Simulation summary

When calcite-type indium borate is calculated with DFT (PBEsol), the calculated minimum direct band gap is 2.996 eV.
When WMoSe4 (P-6m2) (-0.75% uniaxial strain along [0001]) is calculated with DFT-LDA, the calculated minimum direct band gap is 1.379 eV. In the lab, unstrained WMoSe4 (alloy, P63/mmc) shows a smallest direct gap of 1.56 eV (optical absorption at room temperature).
When calcium cyanamide (R-3m, no. 166) (+2.4% uniaxial strain along [11-20]) is calculated with GW (G0W0@PBE), the calculated minimum direct band gap is 5.980 eV.
When Mg3ZnO4 (Pm-3m) (+2.4% uniaxial strain along [111]) is calculated with HSE06@PBE, the calculated minimum direct band gap is 4.941 eV.
When In2GaAlO6 (P-6m2, no. 187) is calculated with HSE06@PBE, the calculated minimum direct band gap is 3.809 eV.
When K2CdSiSe4 (I-4, no. 82) (+1% uniaxial strain along [110]) is calculated with HSEsol, the calculated minimum direct band gap is 2.841 eV.
We ran HSE06@PBE on MgZn2O3 (P3m1, no. 156) (P3m1 order with 33% unlike pairs) and found that its calculated minimum direct band gap is 3.088 eV. As measured, MgZn2O3 (alloy, P63mc) has a band gap of 3.99 eV (film, optical transmission).
When MgY2Te4 (P-6m2, no. 187) (-1% biaxial strain in the (0001) plane) is calculated with DFT (PBE), the calculated minimum direct band gap is 1.093 eV.
We ran rVV10 on HfSnO4 (P-3m1, no. 164) (+2% biaxial strain in the (0001) plane, other dimensions held) and found that its calculated minimum direct band gap is 1.857 eV.
We ran PBE+D3 on 1T-SnSSe (-0.8% biaxial strain in the (0001) plane) and found that its calculated minimum direct band gap is 1.030 eV.
When Pb2ZrTiO6 (P4mm) is calculated with vdW-DF-cx, the calculated minimum direct band gap is 2.696 eV.
We ran PBE0@PBE on Y2InGaO6 (P-6m2) (+1.2% shear strain between [11-20] and [0001]) and found that its calculated minimum direct band gap is 4.692 eV.
When PbSi7C8 (P3m1) is calculated with DFT (PBE) (remark: doubtful: the gap is so narrow that the bands may be crossed or inverted), the calculated minimum direct band gap is 1.121 eV.
When Ge3SSeTe (I4mm, no. 107) is calculated with HSE06@PBE, the calculated minimum direct band gap is 0.604 eV.
We ran GW (G0W0@PBE) on cubic BaF2 (Fm-3m) and found that its calculated minimum direct band gap is 9.556 eV. Experimentally, BaF2 (Fm-3m) has a smallest direct gap of 11.0 eV (far-UV reflectance).
We ran DFT (PBEsol) on KLaSn2O6 (P4/mmm, no. 123) (+3% uniaxial strain along [001]) and found that its calculated minimum direct band gap is 1.781 eV.
We ran GW (G0W0@PBE) on GaAl2Sb3 (P3m1, no. 156) and found that its calculated minimum direct band gap is 1.003 eV.
When SrMg2Bi2 (P-3m1, no. 164) is calculated with DFT-LDA, the calculated minimum direct band gap is 0.638 eV.
When LuYO3 (P3m1) (on the lattice of LaYO3) is calculated with HSE06@PBE, the calculated minimum direct band gap is 5.269 eV.
We ran HSEsol on aluminum fluoride (Pm-3m, no. 221) and found that its calculated minimum direct band gap is 10.52 eV. Experimentally, AlF3 (R-3c) has a band gap of 11.0 eV (approximate value).
When Na2LiS3 (Amm2, no. 38) is calculated with DFT (PBEsol), the calculated minimum direct band gap is 1.517 eV.
When Cd3SeTe2 (P3m1) (-1.2% uniaxial strain along [0001]) is calculated with DFT (PBEsol), the calculated minimum direct band gap is 0.256 eV.
We ran GW (G0W0@PBE) on ordered Mg0.5Zn0.5Se (P3m1, no. 156) and found that its calculated minimum direct band gap is 2.862 eV.
When barium zirconium sulfide (P6_3/mmc, no. 194) is calculated with HSEsol, the calculated minimum direct band gap is 0.606 eV. As measured, BaZrS3 (perovskite, Pnma) has a band gap of 1.73 eV (direct, UV-Vis and photoluminescence).